M06-SX gives barium tantalum fluoride (BaTa2F6) in P-31m, no. 162 a computed smallest valence-to-conduction band gap at the same k-point of 0.781 eV.

HSE06 gives Rb2CN2 in C2/m a computed smallest valence-to-conduction band gap at the same k-point of 4.085 eV.

MS-PBEl predicts that indium orthovanadate (InVO4) in F-43m, no. 216 has a computed smallest valence-to-conduction band gap at the same k-point of 3.930 eV.

r²SCAN gives CsScS2O8 in P-3m1 (on the lattice of RbScS2O8) a computed smallest valence-to-conduction band gap at the same k-point of 4.840 eV.

HSE06 predicts that copper mercury indium selenide (Cu2HgIn2Se5) in Cm, no. 8 has a computed smallest valence-to-conduction band gap at the same k-point of 0.404 eV.

HSE06 gives Al4PAsSb2 in Pmm2, no. 25 a computed smallest valence-to-conduction band gap at the same k-point of 1.626 eV.

DD-PBE0 predicts that Sr2CaO2ClBr in I4mm, no. 107 has a computed smallest valence-to-conduction band gap at the same k-point of 5.808 eV.

GW (G₀W₀@PBE) predicts that potassium tantalum oxide (KTaO3) in Pm-3m, no. 221 ([001] axis strained uniaxially by +1.2%) has a computed smallest valence-to-conduction band gap at the same k-point of 4.075 eV. Experimentally, unstrained KTaO3 (Pm-3m) has a smallest direct gap of 4.15 eV (295 K, spectroscopic ellipsometry).

r2SCAN0 predicts that cadmium zinc selenide (Cd2ZnSe3) in I-4m2, no. 119 has a computed smallest valence-to-conduction band gap at the same k-point of 2.599 eV. Experimentally, Cd2ZnSe3 (alloy, P63mc) has a band gap of 1.99 eV (295 K, photoluminescence).

DD-r2SCANH+SOC predicts that calcium tin oxide (CaSn2O5) in Cmcm, no. 63 has a computed smallest valence-to-conduction band gap at the same k-point of 4.673 eV.

DD-RSH-CAM predicts that In3AlP3As in Amm2, no. 38 (biaxially strained by +1.2% in the (010) plane) has a computed smallest valence-to-conduction band gap at the same k-point of 1.498 eV.

MS1 gives CuIn3P2Se2 in P-4m2, no. 115 (remark: doubtful: the gap is so narrow that the bands may be crossed or inverted) a computed smallest valence-to-conduction band gap at the same k-point of 0.079 eV.

r2SCAN+D3(BJ)-ATM predicts that Tl2PdO2 in Cmc21 has a computed smallest valence-to-conduction band gap at the same k-point of 0.944 eV.

r2SCAN+D3(BJ)-ATM predicts that zinc(II) sulfide (ZnS) in P63mc, no. 186 ([1-100] axis strained uniaxially by +1%) has a computed smallest valence-to-conduction band gap at the same k-point of 2.718 eV. Experimentally, unstrained ZnS (β, F-43m) has a band gap of 3.54 eV (300 K).

LDA gives NaAlTe2 in C2 a computed smallest valence-to-conduction band gap at the same k-point of 2.382 eV.

LDA gives barium cadmium oxide (BaCd2O3) in P-3m1, no. 164 a computed smallest valence-to-conduction band gap at the same k-point of 1.082 eV.